Calculated properties

* tetragonal Ni2Si2Y [I4/mmm, tetragonal], (112) surface, NSP calculation: DFT (r2SCAN) workfunction 4.30 eV
* orthorhombic Ba2LiLuSi2 [Pmc21, orthorhombic], (012) surface: r²SCAN+rVV10 (remark: may be polar) γ_surf 0.85 J/m²
* Mg(cyanogen)(fluoropyrazine)SiF6 at +1.5% strain: the DFT code (rVV10) pore limiting diameter (PLD) 3.66 angstrom, E_bind(CO2) 53.4 kJ mol⁻¹, E_bind(C2H2) 51.7 kJ mol⁻¹
* tetragonal ClOSm [P4/nmm, tetragonal]: DFT (r2SCAN) volume per atom 17.9 Å^3/atom [experiment: volume 17.76 Å³/atom (diffraction)]